Simulation summary

HSE06+D3(BJ) run on MoS₅Se₃W₃ in #156, +1.6% [112̄0] uniaxial strain, lateral dimensions fixed (remark: without LO-TO splitting) finished: maximum zone-center phonon frequency (no LO-TO splitting) = 492 cm⁻¹
DFT (PBEsol) run on SSc₂Te in #194, (0001) in-plane biaxial strain of -3.6% finished: room-temperature resistivity = 18 micro-ohm cm
PET-OMat-S (machine-learned potential) run on IrPtSn₄ in #123 finished: VRH shear modulus G = 24.83 GPa, Hill-averaged Young's modulus = 68.54 GPa, c11 = 126.8 GPa, c12 = 86.18 GPa, c13 = 73.66 GPa, c33 = 137.3 GPa
DFT (PBEsol) run on Ag₂La₂S₅SeSr₂ in #8 finished: average volume per atom = 25 Å³/atom
DD-RSH-CAM run on zinc-blende BeSe in F-43m, +1.5% shear strain between [001] and [110] finished: computed lowest direct bandgap = 5.731 eV [experiment: unstrained BeSe (zincblende, F-43m): smallest direct gap 5.5 eV (direct gap at zone centre)]
MS0 run on As₂S₃ in #12, at the lattice parameters of As₂Se₃ finished: computed band gap = 0.7 eV [experiment: unstrained As2S3 (amorphous): optical gap 2.41 eV (295 K, Tauc plot)]
rVV10 run on AgRbS₂Zn in #15, at the lattice parameters of RbNaZnS₂ finished: computed lowest direct bandgap = 0.820 eV [experiment: unstrained AgRbS2Zn (alloy, I4/mmm): band gap 2.05 eV (UV-vis diffuse reflectance)]
PET-MAD-S 1.6+D3(BJ) (machine-learned potential) run on GeKSb in #156 finished: E_form = -0.4 eV per atom
r2SCAN meta-GGA run on GeSiSn₂ in #25, (001) in-plane biaxial strain of +0.75% finished: near-Fermi-level density of states (DOS, window half-width ≈ 0.2 eV) = 0.036 states/eV per atom, strain energy = 0.967 meV atom⁻¹, half-trace of the in-plane stress tensor (compression negative) = 0.731 GPa
r2SCAN meta-GGA run on InAl2P2As in I-4m2 finished: lattice parameter a = 4.012 Å, cell parameter along the c axis = 17.07 Å, theoretical density = 3.695 g/cm^3, average nearest-neighbor distance = 2.425 Å, shortest Al nearest-neighbour distance = 2.389 Å, first-shell Al bond distance (max.) = 2.456 Å
rVV10 run on Na2PbSe2O8 in R-3m finished: computed band gap = 3.4 eV
HSE06 hybrid DFT run on PbS in #11, P = 6 GPa finished: computed lowest direct bandgap = 1.122 eV [experiment: PbS (rocksalt, Fm-3m) at ambient pressure: smallest direct gap 0.41 eV (300 K, direct)]
PET-MAD-S 1.6 (machine-learned potential) run on CuAlSTe in I212121 (remark: without LO-TO splitting) finished: maximum zone-center phonon frequency (no LO-TO splitting) = 384 cm⁻¹
DFT (PBEsol) run on ferroelectric LiNbO₃, strained +1.2% in shear between [0001] and [11̄00] finished: strain energy = 0.275 meV atom⁻¹, shear component of the stress tensor = 0.697 GPa
HSE06+BSE run on anticotunnite Li₂O finished: Eb^exc of the direct-exciton ground state = 1.309 eV, excitation energy of the lowest-lying bright excitonic state = 6.214 eV, n at 589 nm including e–h interaction = 1.815 [experiment: Li2O (antifluorite (C1), Fm-3m): refractive index 1.644 (at 589 nm)]
MS0 run on Pd₃Pt in #65 finished: near-Fermi-level density of states (DOS, window half-width ≈ 0.2 eV) = 1.723 states/eV per atom, mean Fermi velocity ⟨vF⟩ = 2.992 10⁵ m/s, ΔE relative to Pm3̄m = -1.42 meV atom⁻¹
AM05 run on Ru₃V₂Zn in #123 (remark: doubtful: it includes the strain energy of another functional's geometry) finished: E_form = -0.3 eV per atom
DFT (PBEsol) run on stannite-type CuMn2InSe4 in I-42m, -2.25% biaxial strain in the (001) plane, other dimensions held finished: max. atomic spin moment ms = 3.894 μB, strain energy = 9.379 meV atom⁻¹, half-trace of the in-plane stress tensor (compression negative) = -2.978 GPa
HSE06 hybrid DFT run on La2CoNiS6 in R-3 finished: average volume per atom = 19 Å³/atom
r2SCAN meta-GGA run on BaCaMg in #74 finished: electron-phonon coupling strength λ = 0.407, electron mean free path at 300 K = 3.761 nm
DFT (PBEsol) run on BaBr₆Ni in #166 (remark: without LO-TO splitting) finished: maximum zone-center phonon frequency (no LO-TO splitting) = 257 cm⁻¹
r2SCAN+D3(BJ)-ATM run on Cd₄MgS₂Se₃ in #160 finished: computed band gap = 1.3 eV
DFT (PBEsol) run on Al₃Ru₂ in #139 finished: phonon contribution to the basal-plane electrical resistivity at 300 K = 6.883 micro-ohm cm, ρph(300 K) along c = 22.12 micro-ohm cm, electron-phonon coupling strength λ = 0.168, electron mean free path at 300 K = 20.79 nm
PET-OMat-S+D3(BJ) (machine-learned potential) run on AlPS3Se in P1 finished: average volume per atom = 22 Å³/atom
r2SCAN+SOC run on C₄V₃W in #38 finished: E_form = 0.1 eV per atom
HSE06 hybrid DFT run on CoNi in #221 finished: net magnetic moment μ = 1.4 μB/atom [experiment: CoNi (alloy, Fm-3m): saturation moment per atom 1.235 μB (magnetic induction)]
DFT (PBEsol) run on K₃NaO₁₀S₄ in #6 finished: theoretical density = 2.387 g/cm^3, average nearest-neighbor distance = 1.752 Å, lattice parameter a = 6.838 Å, b lattice parameter = 5.966 Å, cell parameter along the c axis = 7.458 Å, ∠(a, c) of the conventional cell = 101.6 °
MS2 run on SrCoO6Br in P312 finished: average volume per atom = 13 Å³/atom
DFT (PBEsol) run on Cu2Al2SeS3 in C2 finished: average volume per atom = 19 Å³/atom
DFT-LDA run on 2H-SeZn finished: average volume per atom = 22 Å³/atom [experiment: volume 22.39 Å³/atom (diffraction)]
r2SCAN meta-GGA run on Fe₄PdTa in #216 finished: net magnetic moment μ = 1.5 μB/atom
MACE-MPA-0 (machine-learned potential) run on Au₃Hf₂Rh in #99 (remark: without LO-TO splitting) finished: maximum zone-center phonon frequency (no LO-TO splitting) = 168 cm⁻¹